zinc-blende boron arsenide by DFT (PBEsol) -> calculated direct gap E_g,dir 3.218 eV [experiment: smallest direct gap = 4.12 eV (zinc blende, 300 K, spectroscopic ellipsometry)]
NbAg (Cmmm) by DFT (PBEsol) -> ΔE_f 0.23 eV atom⁻¹
Ni3Sn4 (C2/m), -3% biaxial strain in the (100) plane, other dimensions held by DFT (PBEsol) -> electronic DOS in a window of about ±0.2 eV centered on the Fermi energy 0.358 states/eV per atom, ΔE vs. the undeformed cell 29.60 meV per atom, average of the two in-plane principal stresses (tension taken as positive) -9.701 GPa
B2 MgAu (Pm-3m) by r²SCAN+D3(BJ) -> electronic DOS in a window of about ±0.2 eV centered on the Fermi energy 0.265 states/eV per atom, Fermi-surface average of v_F 14.09 10⁵ m/s
AgGaOSe (Pm) by DFT (PBEsol) -> average volume per atom 18.3 Å3/atom
lutetium aluminum oxide LuAl3O6 (R3, #146), +0.75% (11-20) biaxial strain by SevenNet-l3i5 (machine-learned potential) -> ΔE vs. the undeformed cell 1.121 meV per atom, average of the two in-plane principal stresses (tension taken as positive) 2.432 GPa
Hf2CSi (R-3m, #166), +1% (0001) biaxial strain by DFT (PBE) -> ΔE vs. the undeformed cell 2.402 meV per atom, average of the two in-plane principal stresses (tension taken as positive) 2.402 GPa
TiGe2O6 (C2, #5), +1.5% (001) biaxial strain by PBE0 -> calculated band gap E_g 6.76 eV